First-principles data

beryllium sulphide (P4/nmm, tetragonal), using the BeSe cell parameters
functional: r²SCAN+D3(BJ)
average nearest-neighbor distance: 2.152 Å
mean S-site bond distance (CN = 4): 2.152 Å

lanthanum zinc gallium germanide LaZn2GaGe (Imm2, orthorhombic)
functional: DFT-r2SCAN
a-axis lattice constant: 4.315 Å
lattice constant b: 4.345 Å
unit-cell parameter c: 10.46 Å
theoretical density: 6.979 g/cm^3
average nearest-neighbor distance: 2.635 Å

intermetallic Hf3FeRh2 (P4/mmm, tetragonal)
functional: DFT-PBEsol
remark: doubtful
magnetic moment: 0.05 μB per atom

SrPt2ZnIn (I-4m2)
functional: DFT-r2SCAN
ρ0λ along c: 13.30 10⁻¹⁶ Ω m²

intermetallic HfZrMoIr (P4mm, tetragonal)
functional: DFT-r2SCAN
electronic density of states near the Fermi level (within about 0.2 eV): 0.787 states/eV per atom
mean Fermi speed: 3.447 10⁵ m/s

La2Pd2GeAs (P-6m2)
functional: rev-vdW-DF2
formation energy: -1.07 eV atom⁻¹

strontium lead telluride SrPb2Te3 (P-3m1, trigonal)
functional: DFT-r2SCAN
softest optical mode frequency at q = 0 (negative if unstable): 37.73 cm^-1
average high-frequency dielectric constant: 11.49
directionally averaged long-wavelength refractive index: 3.390

intermetallic Hf2Mo (P4/mmm, tetragonal)
functional: DFT-HSE06
formation energy: 0.12 eV atom⁻¹

CrB-type YGe, -3.6% uniaxial strain parallel to [100]
functional: DFT-HSE06
calculated energy band gap: 0.00 eV
observed: unstrained YGe (Cmcm): band gap = 0 eV (metallic, no gap)

intermetallic SrLa (P4/nmm, tetragonal)
functional: WC
electronic density of states near the Fermi level (within about 0.2 eV): 1.212 states/eV per atom

calcium magnesium selenide Ca2MgSe3 (P-3m1, trigonal), using the Ca2MgS3 cell parameters
functional: DFT-r2SCAN
softest optical mode frequency at q = 0 (negative if unstable): 117.2 cm^-1
average high-frequency dielectric constant: 5.612
directionally averaged long-wavelength refractive index: 2.369
ne − no: 0.008

SrMgAg2 (R-3m)
functional: BEEF-vdW
electronic density of states near the Fermi level (within about 0.2 eV): 0.487 states/eV per atom
mean Fermi speed: 7.369 10⁵ m/s
direction-averaged Drude plasma frequency: 5.764 eV
basal-plane Drude plasma energy ħω_p: 6.389 eV
c-axis unscreened plasma energy: 4.247 eV
mean ρ0 × λ over crystal directions: 13.12 10⁻¹⁶ Ω m²

Al3InN3P (Pm, monoclinic), biaxially strained by -0.75% in the (001) plane
functional: DFT-HSE06
calculated lowest direct bandgap: 0.717 eV

hafnium molybdenum silicide HfMoSi (P-62m, hexagonal), using the TaMoSi cell parameters
functional: HISS
electronic density of states near the Fermi level (within about 0.2 eV): 0.554 states/eV per atom

BeCN2 (I-4m2, tetragonal)
functional: evGW0@PBEsol
calculated energy band gap: 6.36 eV

BC8 silicon, under 2 GPa pressure
functional: DFT (LDA)
volume per atom: 17.3 Å³/atom
observed: Si (Ia-3) at ambient pressure: volume = 18.26 Å³/atom (diffraction)

O1-nickel dioxide
functional: HSE06+D3(BJ)
calculated energy band gap: 2.35 eV

Ba4As2BrI (R-3m, rhombohedral)
functional: DFT (LDA)
electron effective mass: 0.39 m0

scandium zinc oxide Sc2ZnO4 (R3m, rhombohedral)
functional: DFT-PBEsol
θD from elastic constants: 534.0 K

Sr2Ag2Al (Immm)
functional: optB86b-vdW
remark: doubtful: it includes the strain energy of another functional's geometry
formation energy: -0.31 eV atom⁻¹

Al2CS (P-4m2)
functional: MACE-MPA-0 (machine-learned potential)
softest optical mode frequency at q = 0 (negative if unstable): 193.7 cm^-1

Ag2TiF6 (P-31m)
functional: AM05
hole conductivity effective mass (directional harmonic mean): 4.697 m0

AlCu2BSe4 (I-4, tetragonal), -3% uniaxial strain parallel to [001]
functional: PET-MAD-S 1.6 (machine-learned potential)
volume per atom: 19.1 Å³/atom

Ga2Al2As3Sb (Amm2, orthorhombic)
functional: r²SCAN+SOC
calculated energy band gap: 0.62 eV

indium copper antimonide InCuSb2 (Cmmm, orthorhombic)
functional: DFT-PBEsol
theoretical density: 7.210 g/cm^3
average nearest-neighbor distance: 2.623 Å
a-axis lattice constant: 5.473 Å
lattice constant b: 8.858 Å
unit-cell parameter c: 4.008 Å
mean Cu-site bond distance (CN = 6): 2.635 Å

GeSi4 (C2/m, monoclinic)
functional: DFT-r2SCAN
calculated lowest direct bandgap: 1.115 eV

Ca4O3F2 (C2/m, monoclinic)
functional: DFT-HSE06
calculated energy band gap: 5.65 eV

CsZn4BiAs2 (P4/mmm), +2% uniaxial strain along [001], other dimensions held
functional: HISS
strain energy: 1.484 meV atom⁻¹
σ_uniaxial (tensile > 0): 0.918 GPa

Rh2SrB2N (I4/mmm, tetragonal), under 5 GPa pressure
functional: r²SCAN+SOC
electronic density of states near the Fermi level (within about 0.2 eV): 0.225 states/eV per atom

Sb4SSe5 (C2/m, monoclinic)
functional: DFT-r2SCAN
remark: doubtful
a-axis lattice constant: 18.55 Å

intermetallic CdRhNiPb (F-43m, cubic)
functional: r²SCAN+SOC
calculated energy band gap: 0.00 eV

θ-aluminium oxide, +1.6% uniaxial strain parallel to [100]
functional: DFT-HSE06
calculated lowest direct bandgap: 6.806 eV
observed: unstrained Al2O3 (R-3c): band gap = 8.8 eV